DFT results

PET-OMAD-S+D3(BJ) (machine-learned potential) predicts that ScBiTe3 (R3m) has a lowest optical phonon frequency at Γ (imaginary shown as negative) of 47.81 cm-1.
GGA-PBEsol predicts that V3Rh2Pt(110) (P4/mmm, tetragonal) (3.8 Å film) has a vacuum work function of 4.64 eV.
GGA-PBEsol gives Sc5Ru4Rh(110) (P4/mmm, tetragonal) (6.7 Å film) a surface energy of 2.12 J m-2.
EAM (force field) gives PtNiCu3(010) (Imm2, orthorhombic) (5.3 Å film) a surface energy of 1.98 J m-2.
r²SCAN gives Mg2Cd4TeSe5 (P1, triclinic) an electron effective mass of 0.15 m_e.
HSE03 gives ThCr2Si2-type RbCo2Se2(100) (I4/mmm, tetragonal) (7.6 Å film) an electronic density of states near the Fermi level (within about 0.2 eV) of 0.076 states/eV per atom, a spin polarization near the Fermi level of -98.36 % and a highest spin magnetic moment among all atomic sites of 2.370 Bohr magnetons.
HSEsol predicts that a 2D slab of ReSTe (P-1, triclinic) (3 layers) has an ionization potential of 5.46 eV.
MS1 predicts that SrNiCu2(11-20) (R3m, rhombohedral) (6.2 Å film) has an electronic density of states near the Fermi level (within about 0.2 eV) of 0.602 states/eV per atom.
r²SCAN gives a V_Rh^{0} center (site 1 of 4) in Ti2Rh9Cu (P4/mmm, tetragonal) (48-atom cell) an electronic density of states near the Fermi level (within about 0.4 eV) of 0.905 states/eV per atom.
HSE predicts that the (100) surface of MgZn4S4Se (Imm2) (3.9 Å film) has a surface energy of 0.37 J m-2.
HISS predicts that the (110) surface of CuBO2 (I-42d) (6.1 Å film) (remark: doubtful: it includes the strain energy of another functional's geometry) has a surface energy of 0.48 J m-2.
HSE gives PdIn2(111) (Fm-3m, cubic) (14.7 Å film) (remark: doubtful: it includes the strain energy of another functional's geometry) a surface energy of 0.79 J m-2.
HSE gives Nb2Mo3 (R-3m, rhombohedral) (remark: doubtful: it includes the strain energy of another functional's geometry) a ΔHf of -0.13 eV per atom.
HSE predicts that L12 TiPt3 has an electronic density of states near the Fermi level (within about 0.4 eV) of 0.343 states/eV per atom.
OFR2 gives a V_Mg^{0} center (next to 1 Bi, 10 Mg and 1 Nb) in Mg14NbBi (P-6m2, hexagonal) (48-atom cell, from the pure elements) (remark: doubtful: it includes the strain energy of another functional's geometry) an E_f of 0.95 eV.
GGA-PBEsol predicts that LaTiO3 (C2/m) has a calculated E_gap of 0.00 eV. In experiments on LaTiO3 (Pnma), the band gap is 0.2 eV (300 K, optical conductivity).
r2SCAN+D3(BJ) gives a sheet of TiSe2 (P63/mmc) (2 layers) a cleaving energy of 0.44 J m-2.
HSE predicts that the (10-10) surface of SrAgCu2Sb2 (P-3m1) (11.4 Å film) has a vacuum work function of 4.61 eV.
SG4 predicts that La substituting for Ti (15-fold site) in Ti5Sn3 (P63/mcm) (1 in 20) has an electronic density of states near the Fermi level (within about 0.4 eV) of 0.952 states/eV per atom.
GGA-PBEsol predicts that a Zr_Sc center (14-fold site) in Sc4PtCu2Ga (R-3m, rhombohedral) (1 in 16) has an electronic density of states near the Fermi level (within about 0.4 eV) of 0.705 states/eV per atom.
r2SCAN+rVV10 predicts that a Sn_Nb^{0} center in NbNiSn (P63/mmc, hexagonal) (36-atom cell) has an electronic density of states near the Fermi level (within about 0.4 eV) of 0.675 states/eV per atom.
rev-vdW-DF2 predicts that Y5ZrSb6(010) (C2/m, monoclinic) (6.4 Å film) has a vacuum work function of 3.75 eV.
PET-MAD-S 1.6 (machine-learned potential) predicts that Ba2CaS3(100) (Immm, orthorhombic) (4.3 Å film) has a surface energy of 0.58 J m-2.
AM05 predicts that a Pb_In center (site 1 of 2) in Pd12In3Sn (P4/mmm, tetragonal) (1 in 6) (remark: doubtful: it includes the strain energy of another functional's geometry) has a substitution energy of 0.54 eV.